Simulation summary

DFT-r2SCAN run on kesterite-type Cu₂ZnSnSe₄, under uniaxial strain of -3% in the [100] direction (remark: doubtful: the gap is so narrow that the bands may be crossed or inverted) finished: computed bandgap energy = 0.1 eV [expt.: unstrained Cu2ZnSnSe4 (I-4): band gap 1.0 eV]
HSE06+D3 run on C₂H₃P (space group Cmc2₁) finished: computed bandgap energy = 4.7 eV
evGW0@r2SCAN run on Sc₂Y₂GaN₅ (space group R-3m), at the lattice parameters of Sc₂In₂GaN₅ finished: computed bandgap energy = 0.8 eV
DFT-PBEsol run on Au₅Zn₄Al (space group P4/mmm) finished: computed bandgap energy = 0.0 eV
DFT-HSE06 run on CrSb₃Se₆S₂ (space group C2/m) finished: computed bandgap energy = 0.0 eV
DFT-HSE06 run on MnTe (space group F-43m), (111) plane strained biaxially by -1.5% (remark: doubtful) finished: computed bandgap energy = 1.1 eV [expt.: MnTe (zincblende, F-43m): band gap 3.2 eV (film, s-p bandgap, MBE epilayer, optical reflectance)]
GW (G₀W₀@PBEsol) run on β-Li₃PO₄ finished: computed bandgap energy = 8.9 eV [expt.: Li3PO4 (γ, Pnma): band gap 8.0 eV (single crystal)]
DFT-HSE06 run on Al2Ti2O7 (space group C2/c) finished: computed bandgap energy = 5.3 eV
DFT-r2SCAN run on PdPt₂Sb₂ (space group R-3m), +2% strain along [11-20], no Poisson relaxation finished: computed bandgap energy = 0.0 eV
HISS run on CH₆F₆N₃As (space group R-3m) finished: computed bandgap energy = 6.2 eV
mBEEF run on Mg2YbWO6 (space group R3), on the lattice of Mg2ScWO6 (remark: 4f levels left out) finished: computed bandgap energy = 3.8 eV
DFT-HSE06 run on WSi (space group P2₁3) finished: computed bandgap energy = 0.0 eV
sX-LDA run on AgIn₂PSe₂ (space group I-4m2) finished: computed bandgap energy = 0.6 eV
DFT-HSE06 run on Bi₂Sn₃Sb₆ (space group R3m) finished: computed bandgap energy = 0.0 eV
AM05 run on Li₂SiO₃ (space group Cmc2₁), under uniaxial strain of +2.4% in the [010] direction finished: computed bandgap energy = 5.1 eV
LDA (VWN) run on Pb₄SSe₃ (space group R-3m), at the lattice parameters of Ba₄SSe₃ finished: computed bandgap energy = 0.7 eV
DFT-HSE06 run on SnHg₄SeTe₄ (space group Imm2) finished: computed bandgap energy = 0.6 eV
r2SCAN+rVV10 run on C18H10Cl2O2Se2 (space group P-1), at 1 GPa finished: computed bandgap energy = 1.2 eV
DFT-HSE06 run on scheelite-type BaMoO4 (space group I41/a), +3% uniaxial strain along [100] finished: computed bandgap energy = 5.7 eV [expt.: unstrained BaMoO4 (scheelite, I41/a): optical gap 4.5 eV (powder, ball-milled 5 h at 500 rpm, crystallite size 24 nm, UV-Vis absorption)]
PBEsol+DMFT run on Cu₂CrSe₄ (space group Ama2) finished: computed bandgap energy = 0.0 eV
r2SCAN+rVV10 run on B₂PAs (space group I-42d), +1.6% strain along [001], no Poisson relaxation finished: computed bandgap energy = 1.3 eV
DFT-PBEsol run on CuAl2-type In₂Cu finished: computed bandgap energy = 0.0 eV
DFT-PBEsol run on InGeP (space group P6₃mc), at the lattice parameters of NaGeP finished: computed bandgap energy = 0.0 eV
DFT (LDA) run on C4F12O5Sb2 (space group C2/c), at 2 GPa finished: computed bandgap energy = 3.9 eV